Calculated properties

LAK predicts that orthorhombic HfAu₂K₂Te₄ (C222) has a hole mass (harmonic mean over directions) of 0.618 m_e and a median energy of the optical transitions of 3.633 eV.
SevenNet-0+D3(BJ) (machine-learned potential) gives Ba2TiOS3 (Immm) (on the lattice of Ba2HfOS3) a bulk modulus of 47 GPa.
rMS-RPBEl predicts that tetragonal CdPb₂SSe₂ (I4mm) (+1.6% biaxial strain in (001), no Poisson relaxation) has a calculated smallest direct gap of 1.100 eV.
r2SCAN+rVV10 predicts that triclinic C₁₄H₁₀N₄O₄ (P1̄) (1 GPa) has a calculated band gap of 2.75 eV.
DFT (PBEsol) predicts that cubic Cu₆Hf₂C (Fm3̄m) has an energy of formation of 0.29 eV/atom.
DFT (PBEsol) gives orthorhombic Cu₄CdCaO₆ (Pmm2) a volume of 11.9 Å³/atom.
PBEsol+DMFT gives hexagonal Cu₃Co₂Zr₃ (P6̄2m) (uniaxially strained by -1.5% along [0001]) a largest lasting moment of a d shell in the paramagnet of 0.138 μB, a largest instantaneous moment of a d shell of 1.410 μB and a mass enhancement of the quasiparticles of 1.114.
PET-OMat-S (machine-learned potential) gives rhombohedral Sc₄SeTe₂ (R3̄m) ((112̄0)-plane biaxial strain: +0.5%) an energy relative to the unstrained cell of 0.471 meV/atom and a mean in-plane stress, positive in tension of 0.605 GPa.
DFT (r2SCAN) predicts that orthorhombic InNi₂Y₂ (Immm) has a density of 6.823 g/cm³, a mean distance to the nearest neighbour of 2.650 Å, a lattice constant a of 4.321 Å, a lattice constant b of 5.640 Å, a lattice constant c of 8.188 Å and a mean distance from the In site to its 4 nearest neighbours of 2.715 Å.
hybrid DFT (HSE06) predicts that cubic CaSiO₃ perovskite (Pm3̄m) has an energy of formation of -2.91 eV/atom. When CaSiO3 (wollastonite, P-1) is measured, the formation enthalpy is -1631 kJ/mol (298.15 K).
DFT (PBEsol) gives rhombohedral GaBPAs (R3m) ((0001)-plane biaxial strain: +1.2%) an energy relative to the unstrained cell of 3.158 meV/atom and a mean in-plane stress, positive in tension of 2.710 GPa.
GW (G0W0@r2SCAN) predicts that triclinic SnTeS₄ (P1) has a calculated band gap of 1.86 eV.
DFT (r2SCAN) predicts that rhombohedral SrRbCl₃ (R3̄) has a calculated smallest direct gap of 5.942 eV.
WC gives hexagonal AlMo₂N (P6₃/mmc) ((112̄0)-plane biaxial strain: +1%) a density of states within about 0.2 eV of the Fermi level of 0.696 states/eV per atom.
PBEsol0 gives rhombohedral SnGeO₃ (R3̄) a calculated smallest direct gap of 4.578 eV.
DFT (PBEsol) predicts that orthorhombic Ag₇Pt₃ (Amm2) has a volume of 16.0 Å³/atom.
DFT (PBEsol) gives tetragonal Pb₂AgLiTe₂F₂ (P4̄m2) a bulk modulus of 54 GPa.
DFT (PBEsol) predicts that rutile TaO₂ has a volume of 11.7 Å³/atom. Experiment gives TaO2 (I41/a) a volume of 11.31 Å³/atom (diffraction).
DFT (PBEsol) gives trigonal Ni₇Cu₅ (P3m1) a volume of 10.8 Å³/atom.
AM05 gives V2Mn2C3 (C2/m) a net moment of 0.56 μB/atom.
B3PW91 gives In4Ga2Se5S (P3m1) (-2.4% uniaxial strain along [1-100]) a calculated smallest direct gap of 1.720 eV.
PET-OMat-S (machine-learned potential) predicts that trigonal ordered ZnS₀.₂₅Se₀.₇₅ (P3m1) has a volume of 22.8 Å³/atom.
hybrid DFT (HSE06) predicts that InAl5As3P3 (P3m1) (at 3 GPa) has a calculated band gap of 1.17 eV.
rVV10 gives triclinic IAtCl₂ (P1̄) (1 GPa) a volume of 32.8 Å³/atom.
DFT (LDA) predicts that AuAlS2 (P42/m) (remark: doubtful: it relaxed to a cell whose proportions differ from the given one's by over 8%; without LO-TO splitting) has a top optical phonon of 511 cm-1.
MACE-MPA-0 (machine-learned potential) predicts that monoclinic Sc₅CsS₈ (C2/m) has a lowest optical phonon at the zone centre (negative if imaginary) of 39.96 cm⁻¹.
rev-vdW-DF2 predicts that rhombohedral CeOI₂ (R3m) has a density of 6.261 g/cm³, a mean distance to the nearest neighbour of 2.778 Å, a lattice constant a of 3.936 Å, a lattice constant c of 24.31 Å and a mean distance from the Ce site to its 3 nearest neighbours of 2.273 Å.
BLYP gives trigonal CuMo₂Ti₃ (P3̄m1) (cell parameters taken from Ti₃Ni₂Cu) a density of states within about 0.2 eV of the Fermi level of 0.851 states/eV per atom.
MS2 gives cubic Pt₆Ti₂B (Fm3̄m) a density of states within about 0.2 eV of the Fermi level of 1.139 states/eV per atom, a spin polarisation near the Fermi level of 70.49 % and a largest spin moment on one atom of 0.767 μB.
AM05 predicts that tetragonal BiNi₆Sc (P4/mmm) (remark: doubtful: it includes the strain energy of another functional's geometry) has an energy of formation of -0.10 eV/atom.
DFT (r2SCAN) predicts that orthorhombic Zn₃Ni₂CoIr₃Y₆ (Imm2) (uniaxially strained by -2.25% along [001], zero transverse strain) has a mean distance to the nearest neighbour of 2.608 Å, a shortest distance from Y to its first shell of neighbours of 2.811 Å and a longest distance from Y to its first shell of neighbours of 3.529 Å.
AM05 predicts that Hf2Ti4PdSb (Pm) (remark: doubtful: it includes the strain energy of another functional's geometry) has an energy of formation of -0.36 eV/atom.